DFT results

The neutral Ge vacancy (V_Ge) (5-fold site) in ordered Zr0.5Ti0.5GeO4 [No. 8] (36-atom simulation cell) was studied in DD-RSH-CAM (remark: doubtful), where its theoretical largest energy gap near the Fermi level equals 2.502 eV.
As measured, PbO2 (β, P42/mnm) has an optical gap of 1.7 eV. Within CAM-B3LYP, α-PbO2 [Pbcn] (remark: doubtful) is found to have a theoretical largest energy gap near the Fermi level of 2.843 eV and a theoretical electronic gap between occupied and empty levels of 2.843 eV.
Within r2SCAN50, Mg substituting for In (site 4 of 6) in In6GaPAs6 [Imm2] (1 in 12) is found to have a theoretical largest energy gap near the Fermi level of 1.377 eV and a theoretical electronic gap between occupied and empty levels of 0.000 eV.
Experimentally, undoped GdBi2O4Cl (P4/mmm) has a band gap of 2.34 eV (powder, diffuse reflectance). Within r²SCAN, Bi-site Sn (Sn_Bi) in GdBi2O4Cl [No. 123] (25% Sn doping, -3% biaxial strain in the (001) plane) is found to have a theoretical largest energy gap near the Fermi level of 0.246 eV and a theoretical electronic gap between occupied and empty levels of 0.076 eV.
NaSr2RuO6 [No. 14] was studied in HSE (remark: doubtful), where its theoretical largest energy gap near the Fermi level equals 1.058 eV.
In experiments on undoped ZnP2 (black modification (type 2), P21/c), the band gap is 1.6 eV (single crystal, 2 K, from D exciton series, E perpendicular to c). Zn-site Cd (Cd_Zn) (site 1 of 2) in β-ZnP2 [No. 14] (1 in every 8 substituted) was studied in r²SCAN, where its theoretical largest energy gap near the Fermi level equals 0.822 eV and its theoretical electronic gap between occupied and empty levels equals 0.822 eV.
NaLi2H3N2 [No. 6] was studied in B1WC, where its theoretical largest energy gap near the Fermi level equals 2.424 eV and its theoretical electronic gap between occupied and empty levels equals 2.424 eV.
The neutral Ga vacancy (V_Ga) (site 3 of 6) in InGa6P3As4 [No. 1] (28-atom simulation cell) was studied in r2SCAN+D3(BJ), where its theoretical largest energy gap near the Fermi level equals 1.155 eV and its theoretical electronic gap between occupied and empty levels equals 0.000 eV.
In experiments on undoped CdTe (phase not stated), the band gap is 1.44 eV (298 K, one of two phases listed, phase not identified). Cd-site Mg (Mg_Cd) in cinnabar CdTe (1 in every 12 substituted) was studied in GGA-PBEsol, where its theoretical largest energy gap near the Fermi level equals 0.245 eV and its theoretical electronic gap between occupied and empty levels equals 0.245 eV.
Within HSE12s, ordered Hg0.8Zn0.2Se0.2Te0.8 [No. 82] is found to have a theoretical largest energy gap near the Fermi level of 0.410 eV and a theoretical electronic gap between occupied and empty levels of 0.410 eV.
Pb substituting for Sn in Sr2CaSnTe4 [P2/m] (1 in 4) was studied in M08-HX, where its theoretical largest energy gap near the Fermi level equals 4.222 eV and its theoretical electronic gap between occupied and empty levels equals 4.222 eV.
Within RS-DDH, CsI2Br [No. 62] is found to have a theoretical largest energy gap near the Fermi level of 3.671 eV and a theoretical electronic gap between occupied and empty levels of 3.671 eV.
Experimentally, Ga0.8Al0.2Sb (alloy, F-43m) has a band gap of 0.94 eV (300 K, cast ingot, p-type 8.6e17 to 2.8e18 cm-3, optical). Neutral Sb on the Al site (Sb_Al) in ordered Ga0.8Al0.2Sb [No. 119] (50-atom simulation cell) was studied in HSE, where its theoretical largest energy gap near the Fermi level equals 0.611 eV and its theoretical electronic gap between occupied and empty levels equals 0.187 eV.
Within DFT-LDA, P-site Ge (Ge_P) in Ag2HPS4 [No. 1] (1 in every 4 substituted) is found to have a theoretical largest energy gap near the Fermi level of 1.503 eV and a theoretical electronic gap between occupied and empty levels of 0.000 eV.
Within PBE0, neutral Li on the Os site (Li_Os) in LiOsCl6 [No. 12] (32-atom simulation cell) is found to have a theoretical largest energy gap near the Fermi level of 2.521 eV, a theoretical electronic gap between occupied and empty levels of 2.521 eV, a total magnetic moment per cell of 1 μ_B and a maximum spin magnetic moment on a single atom of 1.884 μ_B.
Experiment gives undoped BaGa2SiSe6 (alloy, R3) a band gap of 2.88 eV. Within LC-ωPBE, neutral Si on the Se site (Si_Se) (site 4 of 6) in BaGa2SiSe6 [No. 1] (30-atom simulation cell) is found to have a theoretical largest energy gap near the Fermi level of 6.499 eV and a theoretical electronic gap between occupied and empty levels of 6.499 eV.
In experiments on undoped GeS2 (amorphous), the optical gap is 3.07 eV (298 K, Tauc gap). S-site Sn (Sn_S) in GeS2 [No. 137] (1 in every 16 substituted) was studied in PBEsol+D3, where its theoretical largest energy gap near the Fermi level equals 0.370 eV and its theoretical electronic gap between occupied and empty levels equals 0.370 eV.
Al3P2As [No. 115] was studied in DD-r2SCANH, where its theoretical largest energy gap near the Fermi level equals 2.425 eV and its theoretical electronic gap between occupied and empty levels equals 2.425 eV.
Within r²SCAN, Sn substituting for Ga (site 2 of 3) in Ga2AlSb3 [Pmm2] (1 in 8) is found to have a theoretical largest energy gap near the Fermi level of 0.556 eV and a theoretical electronic gap between occupied and empty levels of 0.000 eV.
As measured, Si0.5Ge0.5 (alloy, amorphous) has an optical gap of 1.43 eV (film, hydrogenated a-Si,Ge:H, about 50 at.% Ge, magnetron sputtered, Tauc plot). Si-site Bi (Bi_Si) (next to 1 Ge and 3 Si) in ordered Si0.5Ge0.5 [No. 11] (1 in every 16 substituted) was studied in HSE, where its theoretical largest energy gap near the Fermi level equals 0.725 eV and its theoretical electronic gap between occupied and empty levels equals 0.000 eV.
As-site Ge (Ge_As) (site 2 of 3) in ordered Ga0.8Al0.2P0.4As0.6 [No. 44] (1 in every 15 substituted) was studied in GGA-PBEsol, where its theoretical largest energy gap near the Fermi level equals 0.984 eV and its theoretical electronic gap between occupied and empty levels equals 0.000 eV.
Experimentally, Ta2O5 (phase not stated) has a band gap of 4.2 eV (300 K). B-Ta2O5 [No. 15] was studied in HSE, where its theoretical largest energy gap near the Fermi level equals 4.642 eV and its theoretical electronic gap between occupied and empty levels equals 4.642 eV.
A neutral S self-interstitial (S_i) in Cd5ZnSTe5 [No. 25] (24-atom simulation cell) was studied in DD-PBE0+SOC, where its theoretical largest energy gap near the Fermi level equals 1.056 eV and its theoretical electronic gap between occupied and empty levels equals 1.056 eV.
In experiments on CuIn0.5Ga0.5Te2 (alloy, I-42d), the band gap is 1.27 eV (film, optical absorption). Within HSE, ordered CuIn0.5Ga0.5Te2 [No. 121] is found to have a theoretical largest energy gap near the Fermi level of 0.818 eV and a theoretical electronic gap between occupied and empty levels of 0.818 eV.